Hg(AsF6)F (P21/c): theory against experiment

Volume: lab: 14.90 Å³/atom (150 K, diffraction) | calculated: r2SCAN+rVV10 13.97 Å³/atom